DFT results

Crystal  Space group  System  Theory  Maximum local spin moment [μ_B]  measured
2H-BaMnO3  P63/mmc  spins alternating (0001) planes  AM05  2.197  BaMnO3 (P63/mmc): ordered moment 1.31 μB (for Mn, 1.7 K, neutron powder diffraction)